First-principles data

Q: What does r2SCAN give for tetragonal NiHf2 in I4/mcm, No. 140 (remark: without LO-TO splitting)?
A: The highest optical phonon frequency at Γ is 213 1/cm.

Q: What does r²SCAN+rVV10 give for CaCl2-type CaBr2 in Pnnm, No. 58 (remark: without LO-TO splitting)?
A: The highest optical phonon frequency at Γ is 216 1/cm.

Task: estimate the r2SCAN result for monoclinic Pt6Si5 in P2_1/m, No. 11 (remark: without LO-TO splitting).
Answer: highest optical phonon frequency at Γ 474 1/cm

Task: estimate the r2SCAN result for tetragonal AuLi3O3 in P4_2/mnm, No. 136 (remark: without LO-TO splitting).
Answer: highest optical phonon frequency at Γ 651 1/cm

Task: estimate the r²SCAN+rVV10 result for trigonal CaBr2·6H2O in P321, No. 150 (remark: without LO-TO splitting).
Answer: highest optical phonon frequency at Γ 3643 1/cm

Q: What does r2SCAN give for LaAgOS in P4/nmm (remark: without LO-TO splitting)?
A: The highest optical phonon frequency at Γ is 461 1/cm.

Task: estimate the r²SCAN+rVV10 result for cubic Bi3Ba in Pm-3m, No. 221 (remark: has imaginary modes; without LO-TO splitting).
Answer: highest optical phonon frequency at Γ 112 1/cm

Task: estimate the r2SCAN result for monoclinic RuBi2O6 in C2/m, No. 12 (remark: without LO-TO splitting).
Answer: highest optical phonon frequency at Γ 795 1/cm

Task: estimate the r2SCAN result for orthorhombic MgCa4Si2N6 in Fddd, No. 70 (remark: without LO-TO splitting).
Answer: highest optical phonon frequency at Γ 939 1/cm

Q: What does r²SCAN+U give for monoclinic NiSrF5 in C2/c, No. 15 (remark: has imaginary modes; without LO-TO splitting)?
A: The highest optical phonon frequency at Γ is 659 1/cm.

Q: What does r²SCAN+rVV10 give for monoclinic NaK2BP2 in C2/m, No. 12 (remark: without LO-TO splitting)?
A: The highest optical phonon frequency at Γ is 1148 1/cm.

Task: estimate the r2SCAN result for tetragonal TaTi4N4 in I4/m, No. 87 (remark: without LO-TO splitting).
Answer: highest optical phonon frequency at Γ 624 1/cm

Task: estimate the r2SCAN result for monoclinic RhO5S in C2/c, No. 15 (remark: has imaginary modes; without LO-TO splitting).
Answer: highest optical phonon frequency at Γ 1145 1/cm

Q: What does r2SCAN give for orthorhombic ordered TiGe0.25Si1.75 in I2_12_12_1, No. 24 (remark: without LO-TO splitting)?
A: The highest optical phonon frequency at Γ is 428 1/cm.

Task: estimate the r²SCAN+rVV10 result for Zn2P2S6 in R-3 (remark: without LO-TO splitting).
Answer: highest optical phonon frequency at Γ 564 1/cm
In the lab, Zn2P2S6 (C2/m) shows a highest zone-centre phonon of 577.5 cm⁻¹ (293 K, Raman).

Q: What does r²SCAN+rVV10 give for orthorhombic GeS in Cmcm, No. 63 (remark: has imaginary modes; without LO-TO splitting)?
A: The highest optical phonon frequency at Γ is 299 1/cm.